[HSE03] SnWS2Se2 (P3m1), constrained to the SnGeS2Se2 lattice: calculated band gap = 0.00 eV
[PBEsol] Al3GaS6 (R3), +1.5% uniaxial deformation along [0001]: calculated band gap = 1.76 eV
[PW91] Sc3AlN4 (R-3m), under biaxial strain of +1.5% in the (10-10) plane, other dimensions fixed: calculated band gap = 0.32 eV
[r2SCAN] W3MoS8 (P-6m2): calculated band gap = 0.94 eV; vs observed: Mo0.25W0.75S2 (alloy, P63/mmc): band gap 2.27 eV (1 layer, 300 K, scanning tunnelling spectroscopy)
[HSE06] RbNiF3 (Pm-3m): calculated band gap = 6.30 eV
[PBE0@PBE] 14H-SiC: calculated band gap = 3.36 eV; vs observed: SiC (4H, P63mc): band gap 3.2 eV (indirect)
[RPBE] CuAl (Pm-3m): calculated band gap = 0.00 eV; vs observed: CuAl (body-centered orthorhombic): band gap 0 eV (metallic, no gap)
[rev-vdW-DF2] 1T-TiTe2 (P-3m1), -2.4% biaxial strain in the (0001) plane: calculated band gap = 0.00 eV; vs observed: unstrained TiTe2 (P-3m1): band gap 0 eV (metallic, no gap)